Simulation summary

DFT-r2SCAN run on hexagonal BaY2Zr intermetallic (space group P-6m2), uniaxially strained by +1% along [1-100] finished: density of states within about 0.2 eV of the Fermi level = 1.118 states/eV per atom
DFT-PBEsol run on monoclinic magnesium cadmium zinc arsenide Mg4CdZnAs4 (space group Pm) finished: volume = 21 Å³/atom
DFT-PBEsol run on trigonal scandium gallium nitride ScGaN2 (space group P3m1), in the ScAlN2 lattice finished: calculated band gap = 2.3 eV
DFT-r2SCAN run on rhombohedral cobalt palladium silicide CoPdSi4 (space group R-3m), uniaxially strained by -2% along [0001] finished: mean transverse strain = 0.786 %
optB86b-vdW run on rhombohedral bismuth aluminum oxide Bi3AlO6 (space group R3) finished: mean electron effective mass = 1.46 m_e
DFT-r2SCAN run on cubic Fe3Sn intermetallic (space group Pm-3m) finished: volume = 14 Å³/atom; vs experimental value: Fe3Sn (P63/mmc): volume = 13.98 Å³/atom (diffraction)
DFT-PBE run on monoclinic hafnium tin oxide HfSnO4 (space group P2/c), (010) plane strained biaxially by -3.6% finished: lattice constant a = 5.478 Å, lattice constant b = 5.924 Å, lattice constant c = 5.807 Å, density = 7.248 g/cm³, mean distance to the nearest neighbour = 2.058 Å, shortest distance from Hf to its first shell of neighbours = 2.047 Å
DFT-PBEsol run on Fe3NiB2 (space group Cmcm), +1% biaxial strain in the (001) plane finished: net magnetic moment = 0.9 μB/atom
DFT-PBE run on Nb4TiN5 (space group I4/mmm), +0.5% biaxial strain in the (100) plane finished: volume = 11 Å³/atom
PET-OMat-S (machine-learned potential) run on orthorhombic manganese iron ruthenium arsenide Mn3Fe2RuAs3 (space group Amm2), +1.6% [100] uniaxial strain, lateral dimensions fixed finished: energy relative to the unstrained cell = 2.287 meV/atom, uniaxial stress, positive in tension = 3.285 GPa
PBE0@PBE run on cubic F2Pb, at a pressure of 2.5 GPa finished: calculated band gap = 6.4 eV; vs experimental value: F2Pb (CaF2 type, Fm-3m) at ambient pressure: band gap = 5.0 eV (approximate)
DFT-PBE run on orthorhombic AlGaNP (space group Pmm2), (010) plane strained biaxially by +0.5% finished: longest distance from N to its first shell of neighbours = 2.093 Å